Calculated properties

Calculations on a neutral N-on-C antisite in Nb$_{3}$CN$_{2}$ (space group P$\bar{6}$m2) (24 atoms per supercell, pure elements as reference) with PET-OMAD-S (machine-learned potential) yield an energy of formation of -2.18 eV.
Calculations on Cl replacing O in tetragonal rutile stannic oxide (1/16 substitution) with MACE-MPA-0 (machine-learned potential) yield an energy of substitution of 3.08 eV.
With r2SCAN+rVV10, we obtain for the (100) surface of Cr3B4 (space group Immm) (5.8 Å film) (remark: doubtful) a D(E) averaged from about 0.2 eV below to about 0.2 eV above E$_{F}$ of 0.689 states/eV per atom.
With PET-OMat-S (machine-learned potential), we obtain for a neutral Li-on-As antisite in MnLiAs (space group P4/nmm) (24 atoms per supercell, pure elements as reference) an energy of formation of 2.87 eV.
With PBEsol, we obtain for S replacing As (site 5 of 6) in AlGa$_{4}$InAs$_{6}$ (space group P3m1) (S doping level: 16.7%) a lattice parameter along the a axis of 4.103 Å, a lattice parameter c of 19.54 Å, a mean distance between the dopant and its 4 nearest neighbours of 2.423 Å and a change in cell volume per atom of -0.230 %.
With r²SCAN, we obtain for PtTe2 (space group P-3m1) a D(E) averaged from about 0.4 eV below to about 0.4 eV above E$_{F}$ of 0.332 states/eV per atom.
Calculations on the (100) surface of D022 VPd3 (space group I4/mmm) (3.8 Å film) with CHGNet 0.3.0 (machine-learned potential) yield a surface energy per unit area of 1.04 J/m^2.
With PBEsol, we obtain for a neutral I-on-Sn antisite in SnCs$_{2}$BrI$_{5}$ (space group I4mm) (36 atoms per supercell, pure elements as reference) an energy of formation of 2.79 eV.
With r²SCAN, we obtain for a (010)-oriented surface of AlSc$_{3}$N$_{4}$ (space group C2/m) (4.6 Å slab) an average distance from each atom to its closest neighbor of 2.017 Å, a slab thickness d between the centres of the outermost atoms of 3.101 Å and a smallest interatomic separation of 1.848 Å.
With rev-vdW-DF2, we obtain for a (11$\bar{2}$0)-oriented surface of NbHfC$_{2}$ (space group R$\bar{3}$m) (6.4 Å slab) a work function Φ of 3.95 eV.
Calculations on Rb$_{3}$CsCl$_{4}$ (space group Im$\bar{3}$m) with PBEsol yield a volume of 30.7 A^3/atom.
With PBE, we obtain for a (10$\bar{1}$0)-oriented surface of Cd$_{6}$Te$_{5}$Se (space group P31m) (13.9 Å slab) an ionization potential of 5.38 eV.
Calculations on ε-Ag3Sn (space group Pmmn) with r2SCAN+D3(BJ)+SOC (remark: doubtful: it includes the strain energy of another functional's geometry) yield a heat of formation of 0.02 eV/atom. In the lab, it shows a formation enthalpy of -0.0486 eV per atom (extrapolated from measurements at 327 to 427 K, at 298 K, by electromotive force measurements).
Calculations on a (100)-oriented surface of GaSc$_{3}$N$_{4}$ (space group I4/mmm) (4.5 Å slab) with r²SCAN yield a CBM depth below vacuum of 2.17 eV.
Calculations on As replacing Te (site 6 of 6) in Mo$_{2}$SeTe$_{3}$ (space group P3m1) (1/18 substitution) with r²SCAN (remark: doubtful: it includes the strain energy of another functional's geometry) yield an energy of substitution of 0.65 eV.
With PBE, we obtain for Se replacing N (site 2 of 6) in AlScN$_{2}$ (space group P3m1) (1/18 substitution) a total spin magnetic moment of the cell of 1 μ_B and a largest on-site spin moment of 0.075 μ_B.
Calculations on WIn$_{5}$AlO$_{12}$ (space group P1) with PBEsol (remark: doubtful: it includes the strain energy of another functional's geometry) yield a formation energy referenced to the R$\bar{3}$ phases of In$_{6}$WO$_{12}$ and Al$_{6}$WO$_{12}$ of 21.73 meV per atom.
With r²SCAN, we obtain for the (10-10) surface of AgCu2 (space group P-3m1) (4.7 Å film) an average distance from each atom to its closest neighbor of 2.489 Å, a slab thickness d between the centres of the outermost atoms of 3.283 Å and a smallest interatomic separation of 2.416 Å.
With PBE, we obtain for NbPb$_{2}$ScO$_{6}$ (space group Amm2) an arithmetic mean of the Voigt and Reuss shear moduli of 40.15 GPa and an aggregate Young's modulus Y (VRH) of 104.7 GPa.
With LDA, we obtain for a (11$\bar{2}$0)-oriented surface of Zn$_{2}$SeTe (space group P3m1) (4.1 Å slab) an ionization potential of 5.95 eV.
With LDA, we obtain for Cl replacing S in GaAgOS (space group Pmm2) (Cl doping level: 25%) a D(E) averaged from about 0.4 eV below to about 0.4 eV above E$_{F}$ of 0.137 states/eV per atom.
With PBEsol, we obtain for C replacing N in aluminium nitride (space group Fm$\bar{3}$m) (C doping level: 6.25%) (remark: doubtful) a total spin magnetic moment of the cell of 0.344 μ_B and a largest on-site spin moment of 0.083 μ_B.
Calculations on a (100)-oriented surface of MoTiN (space group Imma) (6.2 Å slab) with r²SCAN yield a work function Φ of 3.63 eV.
With PBE, we obtain for TiGe$_{2}$O$_{6}$ (space group C2) a formation energy referenced to the P3221 phases of GeO$_{2}$ and TiO$_{2}$ of -3.346 meV per atom.
Calculations on a neutral C vacancy in Ti2CN (space group R-3m) (28-atom cell) with PBEsol yield a mean outward relaxation of the nearest neighbours around the defect of 0.105 Å and a greatest distance moved by any host atom of 0.108 Å.
With revTPSS, we obtain for a sheet of PbSnO2 (space group Pmma) (1 layer) an ionization potential of 4.71 eV.
Calculations on a neutral Sn vacancy in SnSiO$_{4}$ (space group Cmmm) (24 atoms per supercell, pure elements as reference) with LDA (remark: doubtful: it includes the strain energy of another functional's geometry) yield an energy of formation of 9.87 eV.
With MS2, we obtain for KLaZr2O6 (space group I-42m) a heat of formation of -3.38 eV/atom.
Calculations on a 2D sheet of Sn$_{2}$S$_{3}$Se (space group Cm) (2-layer slab) with LDA (remark: doubtful) yield a m$_{e}$* of 0.36 m0.
With PBEsol, we obtain for SnHfS$_{4}$ (space group Imma) a volume of 22.8 A^3/atom.
With PBE, we obtain for a (110) film of AlP (about 12 Å thick, with Sb for the outermost P) an ionization potential of 4.44 eV.
With PBE, we obtain for a (001) film of NiSi (about 11 Å thick) a work function Φ of 4.40 eV.